crystal; symmetry; system; expt.; method; result
Hf6V2Ge; P63/mmc; -; -; DFT (r2SCAN); total magnetic moment per atom 0.00 μ_B/atom
GaNi₂O₄; #227; -; -; r²SCAN+U; total magnetic moment per atom 0.43 μ_B/atom
CO₇Ta₂; #1; -; -; r²SCAN+rVV10; calculated minimum direct band gap 3.69 eV
La3MnFe2C6; Amm2; double counting: fixed, bands: r2scan, kelvin: 600; -; r²SCAN+DMFT at 600 K with a fixed double counting; percentage of magnetic-ion-derived states at the poorer edge of the DMFT gap Eg, reported as 0 if Eg is zero or set by a wide band 0.00 %
CN₃Ti₄; #166; -; -; DFT (r2SCAN); "volumetric mass density 5.29 g/cc; ΔE vs. competing phases 11 meV atom⁻¹; E_coh per atom 6.81 eV per atom; N(EF) 0.35 per eV per atom"
AgAsInO₅; #15; -; -; r²SCAN+rVV10; "maximum atomic magnetic moment μ_max 0.41 μ_B; magnetization 0.00 T; energy change from FM to the most stable non-FM ordering -29 meV per magnetic atom"
Fe2P-type GePt₂; #189; -; -; DFT (r2SCAN); B0 191 GPa
FeNiSi; #62; (100)-oriented surface; -; DFT (r2SCAN); surface energy γ 2.25 J/m^2
BiCrTb₆Te; #174; -; -; DFT (r2SCAN); average volume per atom 28.8 Å³ per atom
rutile HfO2; P42/mnm; -; HfO2 (P21/c): volume 11.53 Å³/atom (diffraction); DFT (r2SCAN); average volume per atom 12.6 Å³ per atom
KAuO2; Cmcm; -; -; DFT (r2SCAN); "shear modulus G 17 GPa; Young modulus 44 GPa"
SrZnGa2S5; Cm; -; -; DFT (r2SCAN); total magnetic moment per atom 0.00 μ_B/atom
CMgN₂Ti₂; #164; double counting: fixed, bands: pbesol, kelvin: 600; -; PBEsol+DMFT at 600 K with a fixed double counting, paramagnetic; "DMFT bandgap Eg in the PM phase 0.0 eV; DFT+DMFT mass enhancement factor 1.05; DMFT Sommerfeld coefficient Cel/T per formula unit 1.4 mJ/(mol K²); max. long-lived local moment mz (DMFT, PM phase) 0.02 μ_B; largest equal-time local moment along one axis in DMFT 1.42 μ_B"
iron diboride (FeB₂); #11; -; -; DFT (r2SCAN); "volumetric mass density 5.70 g/cc; ΔE vs. competing phases 85 meV atom⁻¹; E_coh per atom 5.77 eV per atom; N(EF) 0.29 per eV per atom"
Sr2Cu2O5; Pbam; (111) surface; -; DFT (r2SCAN); E_vac − EF 5.50 eV
ScW; #129; -; -; DFT (r2SCAN); ΔHf 0.06 eV per atom